DFT results

Within r²SCAN, Y4SeO2 (R-3m, rhombohedral) is found to have a density of states within about 0.2 eV of the Fermi level of 0.431 states/eV per atom.

Fe8Ag (I4/mmm, tetragonal) ((001) plane strained biaxially by -1.2%) was studied in EAM (force field), where its energy relative to the unstrained cell equals 2.146 meV/atom and its mean in-plane stress, positive in tension equals -2.303 GPa.

PtPd3Fe4 (I4/mmm, tetragonal) (alternating spin-up and spin-down (100) planes) was studied in r²SCAN, where its density of states within about 0.4 eV of the Fermi level equals 0.999 states/eV per atom and its largest spin moment on one atom equals 2.978 μB.

Cu3Ag (Pmmn, orthorhombic) was studied in PET-OMat-S (machine-learned potential), where its energy of formation equals 0.1 eV per atom.

FeBi2 (I4/mcm) (spins parallel) was studied in r²SCAN, where its volume equals 24 Å³ per atom.

Ta3Nb4Fe (P4/mmm, tetragonal) (nonmagnetic calculation) was studied in r²SCAN, where its density of states within about 0.4 eV of the Fermi level equals 1.016 states/eV per atom.

Within PET-OMat-S (machine-learned potential), VTaGe (I4/mmm, tetragonal) is found to have a volume of 17 Å³ per atom.

TiNbPd8 (P4/m, tetragonal) was studied in optPBE-vdW, where its density of states within about 0.2 eV of the Fermi level equals 0.890 states/eV per atom.

MoCrPt6 (P4/mmm, tetragonal) ((100) plane strained biaxially by +2%) was studied in PBEsol+DMFT, where its largest lasting moment of a d shell in the paramagnet equals 3.995 μB and its largest instantaneous moment of a d shell equals 4.136 μB.

MgNiGe2 (Cmcm, orthorhombic) was studied in HSE06, where its lowest optical phonon at the zone centre (negative if imaginary) equals 57.37 cm⁻¹.

Within PBEsol, MnAu5 (Pmmn, orthorhombic) (moments aligned ferromagnetically) is found to have a volume of 17 Å³ per atom.

Within PBEsol, Ag2SbInSe4 (Ama2, orthorhombic) is found to have a density of 5.599 g/cm³, a mean distance to the nearest neighbour of 2.606 Å, a lattice constant a of 8.929 Å, a lattice constant b of 8.433 Å, a lattice constant c of 12.10 Å and a mean distance from the In site to its 4 nearest neighbours of 2.626 Å.

MnNi5Ga6 (Immm) (+2% biaxial strain in the (001) plane) was studied in SOGGA (remark: not the ground state), where its density of states within about 0.4 eV of the Fermi level equals 0.573 states/eV per atom, its spin polarisation near the Fermi level equals -7.03 % and its largest spin moment on one atom equals 2.170 μB.

CsRbLi2Cd2Te4 (C222, orthorhombic) was studied in HSE06, where its bulk modulus equals 18 GPa.

Within MACE-MPA-0 (machine-learned potential), Fe3Pd (Immm, orthorhombic) is found to have a shear modulus (Hill average) of 62.99 GPa, a Young's modulus (Hill average) of 167.7 GPa, a Poisson's ratio (Hill average) of 0.332, a longitudinal speed of sound in a polycrystal of 5.341 km/s, a transverse speed of sound in a polycrystal of 2.682 km/s and an elastic Debye temperature of 381.0 K.

Ba2ZnS3 (Pnma, orthorhombic) ((001) plane strained biaxially by -0.8%) was studied in PBEsol, where its mean electron mass equals 0.55 electron masses.

CdCoC4N4Se4 (I-4, tetragonal) was studied in PBEsol (remark: doubtful), where its hole mass (harmonic mean over directions) equals 2.589 m_e.

Within PBEsol, ScHfP (P4/nmm) is found to have an elastic constant C33 of 244.1 GPa, an elastic constant C44 of 69.31 GPa, a Poisson's ratio (Hill average) of 0.283, a longitudinal speed of sound in a polycrystal of 5.088 km/s, a transverse speed of sound in a polycrystal of 2.800 km/s and an elastic Debye temperature of 353.5 K.

LiSe (P6_3/mmc, hexagonal) was studied in PBEsol, where its shear modulus (Hill average) equals 7.87 GPa, its Young's modulus (Hill average) equals 21.96 GPa, its elastic constant C11 equals 44.64 GPa, its elastic constant C12 equals 42.17 GPa, its elastic constant C13 equals 9.88 GPa and its elastic constant C33 equals 101.9 GPa.

Experiment gives unstrained BeO (P42/mnm) a volume of 6.97 Å³/atom (diffraction). Within r²SCAN, BeO (P42/mnm) (-2% uniaxial strain along [100]) is found to have a volume of 7 Å³ per atom.

Within LDA, CaOF (C2/m, monoclinic) ((001) plane strained biaxially by +2.4%) is found to have a mean electron mass of 1.11 electron masses.

Sr2Zr3O8 (C2/m) (at 8 GPa) was studied in r²SCAN, where its calculated smallest direct gap equals 4.670 eV.

Within r2SCAN+D3(BJ), InGa5Te3Se3 (Cm, monoclinic) is found to have a volume of 29 Å³ per atom.

InSnTe2 (P4/mmm, tetragonal) was studied in HSE06, where its density of states within about 0.2 eV of the Fermi level equals 0.336 states/eV per atom and its mean Fermi velocity equals 7.322 10⁵ m/s.

Within LDA, Sr2ScO3F (P4/nmm, tetragonal) (remark: doubtful: it includes the strain energy of another functional's geometry) is found to have an energy of formation of -3.6 eV per atom.

Cd2HfZrN4 (P2/m) was studied in HSE06, where its bulk modulus equals 193 GPa.

Na2AlH5 (P4/mmm, tetragonal) ((110) plane strained biaxially by +1.2%) was studied in r²SCAN, where its volume equals 12 Å³ per atom.

As measured, unstrained ZrSi2 (Cmcm) has a refractive index of 3.544. Within r²SCAN, C49 zirconium disilicide (ε_[100] = +0.75%, uniaxial) is found to have a reflectance at 589 nm of 52.21 %, a refractive index at 589 nm of 4.284, an extinction coefficient at 589 nm of 2.817, a refractive index at 193 nm of 1.685 and an extinction coefficient at 193 nm of 2.979.

Within r²SCAN, Tl2BiO5 (C2/c, monoclinic) is found to have a density of 9.487 g/cm³, a mean distance to the nearest neighbour of 2.191 Å, a lattice constant a of 11.54 Å, a lattice constant b of 5.796 Å, a lattice constant c of 7.805 Å and a β of the conventional cell of 110.6 °.

CaAg2SnS4 (I-42m, tetragonal) was studied in r²SCAN, where its energy of formation equals -0.8 eV per atom.

Within HSE06, Sr2ScAuO6 (Fm-3m, cubic) (P = 9 GPa) (remark: doubtful) is found to have a mean electron mass of 0.51 electron masses.

Mg2Mn2S3Se (Cm, monoclinic) (ε_[001] = +2%, uniaxial) was studied in r²SCAN, where its mean electron mass equals 1.36 electron masses.